| Formula | Space group | Case | experiment | Functional | Remark | Result |
|---|---|---|---|---|---|---|
| In2IrSn2 | Aea2, orthorhombic | 1/1 SL | - | HSEsol | - | calculated band gap Eg 0.00 eV |
| Pb2Hg2S3Se | R3m | - | - | MACE-MPA-0 (machine-learned potential) | - | volume per atom 24.7 Å3/atom |
| ordered Ba0.5Ca0.5S0.5Te0.5 | P21/m, monoclinic | - | - | DFT-r2SCAN | - | volume per atom 32.6 Å3/atom |
| GaHf2 | I4/mcm, tetragonal | - | - | rVV10 | - | electronic density of states near the Fermi level (within about 0.4 eV) 1.026 states/eV per atom |
| Hf3PdPtZr3 | R3, rhombohedral | 1/1 SL | - | PET-OMat-S (machine-learned potential) | - | Debye characteristic temperature from elastic data 201.1 K |
| CCa6Mg2N | P4/mmm, tetragonal | 2/2 SL | - | DFT-HSE06 | - | calculated band gap Eg 0.00 eV |
| ordered AlSb0.5As0.5 | Cmmm, orthorhombic | 3/3 SL | - | sX-LDA | - | median ħω of optical transitions 4.269 eV |
| ordered Ta0.5Nb0.5N | Pbcm, orthorhombic | 2/2 SL | - | PBEsol+DMFT | - | largest long-lived d-shell local moment in the paramagnetic state 0.051 μB; largest unscreened (instantaneous) d-shell local moment 1.567 μB; quasiparticle mass enhancement 1.038 |
| CaCdP | C2/m, monoclinic | - | - | DFT-PBEsol | - | compression modulus 57 GPa |
| silver indium selenide (AgInSe2) | R3m, rhombohedral | - | AgInSe2 (I-42d): volume = 27.27 Å³/atom (diffraction) | MACE-MPA-0 (machine-learned potential) | - | volume per atom 29.2 Å3/atom |
| ordered GaTe0.5S0.5 | P63mc, hexagonal | - | - | GLLB-SC | - | directional harmonic mean hole mass ⟨1/mh*⟩⁻¹ 0.292 m_e |
| CoNiPd4 | P4/nmm, tetragonal | - | - | DFT-PBEsol | - | formation energy 0.01 eV/atom |
| CVMo | P3m1 | 3 + 3 superlattice | - | DFT-PBEsol | - | volume per atom 11.5 Å3/atom |
| SSeSn3Te | Imm2, orthorhombic | - | - | DFT-r2SCAN | - | formation energy -0.33 eV/atom |
| ordered CoZnSn0.5Ge0.5 | Amm2, orthorhombic | 1/1 SL | - | PBEsol+DMFT | - | largest long-lived d-shell local moment in the paramagnetic state 0.149 μB; largest unscreened (instantaneous) d-shell local moment 1.339 μB; quasiparticle mass enhancement 1.294 |
| wolframite-type ScNbO4 | P2/c | - | - | DFT-HSE06 | - | lattice parameter along the a axis 4.813 Å; b 5.679 Å; lattice parameter c 5.087 Å; D_calc 4.822 g/cm³; average nearest-neighbor distance ⟨dNN⟩ 1.935 Å; β angle of the conventional unit cell 91.23 degrees |
| γ'-molybdenum monocarbide | P63/mmc, hexagonal | - | MoC (phase not stated): formation enthalpy = -8.368 kJ/mol, or -0.04336 eV/atom (298 K) | DFT (LDA) | doubtful: it includes the strain energy of another functional's geometry | formation energy -0.13 eV/atom |
| GeHf2 | I4/mcm, tetragonal | - | - | DFT-PBEsol | doubtful | electronic density of states near the Fermi level (within about 0.4 eV) 0.443 states/eV per atom |
| ordered GaP0.5Sb0.25As0.25 | Pm, monoclinic | 2/2 SL | - | DFT-PBEsol | doubtful: the gap is so narrow that the bands may be inverted | directional harmonic mean hole mass ⟨1/mh*⟩⁻¹ 0.127 m_e |
| Al5Ir | P4/mmm, tetragonal | - | - | DFT (LDA) | - | volume per atom 15.2 Å3/atom |
| ClIO4PbSb2Sn | Amm2, orthorhombic | 1/1 SL | - | DFT-PBEsol | doubtful: it relaxed to a cell whose proportions differ from the given one's by over 8% | me* 0.41 m_e |
| ordered AgBr0.5I0.5 | - | two-dimensional (2D) nanosheet, 2L, θ = 180°, I atop Ag | - | DFT (LDA) | doubtful | ionization potential (IP) 6.24 eV |
| Br3Cl3GeLiNaPb | R3, rhombohedral | 1/1 SL | - | GAM | - | directional harmonic mean hole mass ⟨1/mh*⟩⁻¹ 1.389 m_e |
| ordered LaAuAl0.5In0.5Ga2 | Pmm2, orthorhombic | 2/2 SL | - | DFT-HSE06 | - | volume per atom 21.4 Å3/atom |
| gadolinium trihydride (GdH3) | P63/mmc, hexagonal | - | GdH3 (P-3c1): volume = 10.13 Å³/atom (diffraction) | DFT-r2SCAN | - | volume per atom 10.0 Å3/atom |
| Bi2Pb2S5 | - | two-dimensional (2D) nanosheet, bilayer, 180° twist, S above subsurface S | - | rev-vdW-DF2 | - | ionization potential (IP) 6.23 eV |
| Br4H2LuSc | P-3m1, trigonal | 2/2 SL | - | PET-OMAD-S+D3(BJ) (machine-learned potential) | - | modulus of rigidity (Hill average) 22.59 GPa; E_VRH 55.87 GPa; Poisson's ratio (Hill) 0.237 |
| ordered ZnSnP0.5Sb0.5Bi | P1, triclinic | - | - | DFT-r2SCAN | - | electronic density of states near the Fermi level (within about 0.4 eV) 0.055 states/eV per atom |
| ordered PbSi2.5Ge2.5 | Pm, monoclinic | 1/1 SL | - | r2SCAN-L | doubtful: it includes the strain energy of another functional's geometry | formation energy 0.19 eV/atom |
| ordered In0.5Ga0.5P0.5As0.25Sb0.25 | C2, monoclinic | 1/1 SL | - | SevenNet-0 (machine-learned potential) | - | isotropic aggregate VS 2.042 km s⁻¹; Debye characteristic temperature from elastic data 228.8 K |
| B3C2ErGd | Amm2, orthorhombic | 1/1 SL | - | DFT-PBEsol | - | volume per atom 11.8 Å3/atom |
| Ta3Nb3Te2 | R-3 | 2 + 2 superlattice | - | PET-MAD-S 1.6 (machine-learned potential) | - | compression modulus 167 GPa |